First-principles data

Task: estimate the GGA-PBEsol result for RuMo₄Ni [P3m1].
Answer: formation energy 0.25 eV per atom

Q: What does GGA-PBEsol give for FeCo₉Pt₂ [P3m1] ((112̄0) biaxial strain, ε = +2%)?
A: The volume is 11.8 Å³ per atom.

Task: estimate the HSE result for UIr [P21/c] (+4.5% uniaxial strain along [010], other dimensions held).
Answer: magnetic moment 1.03 μB per atom
Experiment gives unstrained UIr (P21/c) a saturation moment per atom of 0.25 μB (2 K, magnetisation along the easy axis).

Task: estimate the r²SCAN result for Ni₃Sn [P6₃/mmc] (pressure: 8 GPa).
Answer: change in volume -3.838 %

Task: estimate the r²SCAN result for D022 NbPd₃ (+2.4% (001) biaxial strain, out-of-plane dimension fixed).
Answer: density of states within about 0.2 eV of the Fermi level 0.490 states/eV per atom, mean Fermi velocity 4.463 10⁵ m/s, energy relative to the unstrained cell 24.45 meV/atom and mean in-plane stress, positive in tension 10.14 GPa

Q: What does r²SCAN0 give for B20 RuGe (+1.5% strain along the [001] axis, no transverse cell relaxation) (remark: doubtful)?
A: The theoretical band gap is 1.30 eV.
In the lab, unstrained RuGe (B20 cubic, P213) shows a band gap of 0.15 eV (ceramic, electrical resistivity).

Task: estimate the B1WC result for Ga₂TeS [P3̄m1] ([11̄00] axis strained uniaxially by +1.6%).
Answer: theoretical smallest direct gap 0.715 eV

Task: estimate the r²SCAN result for CeNiAl [P6̄2m] (lattice fixed to that of CeNiCd).
Answer: mean distance to the nearest neighbour 2.767 Å and mean distance from the Al site to its 12 nearest neighbours 3.047 Å

Task: estimate the GGA-PBEsol result for ZrRuMnAl [F4̄3m] (+1.6% strain along the [001] axis, no transverse cell relaxation).
Answer: orbital moment of the most magnetic element 0.074 μB, energy relative to the unstrained cell 2.852 meV/atom and uniaxial stress, positive in tension 3.842 GPa

Task: estimate the GGA-PBEsol result for rock-salt indium nitride ((001) biaxial strain, ε = -1.6%).
Answer: density 8.663 g/cm³, mean distance to the nearest neighbour 2.288 Å, shortest distance from In to its first shell of neighbours 2.288 Å, longest distance from In to its first shell of neighbours 2.359 Å and strain normal to the (001) plane 1.454 %
In experiments on unstrained InN (wurtzite, P63mc), the density is 6.88 g/cm³ (300 K).

Q: What does vdW-DF give for Pb₈SSe₇ [P6̄m2] (remark: doubtful: it includes the strain energy of another functional's geometry)?
A: The formation energy is -0.55 eV per atom.

Task: estimate the GGA-PBEsol result for Na₄GaCl₅ [C2/m] (remark: doubtful).
Answer: electron effective mass 1.28 electron masses

Task: estimate the GGA-PBEsol result for InTaO₄ (indium tantalate) [Cmcm].
Answer: hole mass (harmonic mean over directions) 1.455 m_e

Task: estimate the r²SCAN result for Mn₃Ge [P6₃/mmc].
Answer: magnetic moment 1.38 μB per atom
When Mn3Ge (D0_22, I4/mmm) is measured, the saturation moment per atom is 0.23 μB (298 K, composition Mn3.4Ge).

Q: What does r²SCAN give for Mn₂Fe₃Pt₂Pd [Pmm2] (remark: not the ground state; doubtful: it relaxed to a cell whose proportions differ from the given one's by over 8%)?
A: The volume is 14.1 Å³ per atom.

Task: estimate the LDA result for InB₂N₃ [P6₃/m].
Answer: electron effective mass 0.28 electron masses

Task: estimate the GGA-PBEsol result for MgFeIrSn [F4̄3m].
Answer: magnetic moment 0.06 μB per atom

Q: What does GLLB-SC give for B₄P₃As [P3m1]?
A: The theoretical smallest direct gap is 3.070 eV.

Q: What does vdW-DF-cx give for tetragonal CHN (pressure: 2 GPa)?
A: The theoretical smallest direct gap is 6.475 eV.

Q: What does LDA give for Sr₂CoPd₃Zn₄ [P4̄m2]?
A: The density of states within about 0.2 eV of the Fermi level is 0.528 states/eV per atom, the spin polarisation near the Fermi level is -23.95 % and the largest spin moment on one atom is 0.387 μB.

Q: What does GGA-PBEsol give for Au₅Zn [P6̄2m]?
A: The formation energy is -0.08 eV per atom.

Q: What does rev-vdW-DF2 give for RbLiSe [P4/nmm] ([100] axis strained uniaxially by +2.4%)?
A: The energy relative to the unstrained cell is 1.748 meV/atom and the uniaxial stress, positive in tension is 0.870 GPa.

Q: What does r²SCAN give for BaAl4O7 [C2/c] (+3.6% uniaxial strain along [001], other dimensions held)?
A: The uniaxial stress, positive in tension is 7.011 GPa.

Task: estimate the DSH result for C₉H₅N [P1̄] (remark: doubtful: the k-mesh, or the interpolation on it, may be too coarse).
Answer: theoretical band gap 4.93 eV